Calculated properties

## NaVSi2O6 pyroxene
r²SCAN+D4 results
C33: 290 GPa
C44: 69.0 GPa
C66: 101 GPa

## foordite SnNb2O6
PBE0 results
calculated min. direct gap: 3.50 eV

## NdFeO3 in Pnma
B3LYP results
lattice parameter a: 5.688 Å
lattice parameter b: 7.830 Å
c-axis length: 5.487 Å
experiment: a = 3.87 Å (perovskite, cubic or pseudocubic cell, on the paper's own axes)

## fluorite EuF2
AM05 results
remark: the same as its TO mode, since it is a metal in this method
νLO(Γ): 161 cm⁻¹
experiment: zone-centre LO phonon 347 cm⁻¹ (fluorite, 298 K)

## cerium copper silicide (CeCu2Si2) in I4/mmm
r²SCAN+rVV10 results
remark: in its own antiferromagnetic order
magnetic moment: 0.00 μ_B/atom

## C15 CaAl2 in Fd-3m
revTPSS results
isotropic shear modulus: 45.0 GPa
isotropic Young's modulus: 108 GPa
ν_iso: 0.201
C11: 122 GPa
C12: 29.4 GPa
C13: 29.4 GPa
experiment: Young's modulus 85.5 GPa (nanoindentation), C11 97 GPa

## monazite CePO4
BLYP results
lattice parameter a: 6.593 Å
lattice parameter b: 7.174 Å
c-axis length: 8.348 Å
unit cell parameter beta: 125.70 °
experiment: b = 7.016 Å (diffraction, on the paper's own axes)

## Na2 O3 S1 in P-3
BEEF-vdW, with its ensemble's spread results
E_f: -1.69 eV atom⁻¹
experiment: formation enthalpy -260.6 kcal/mol (hexagonal)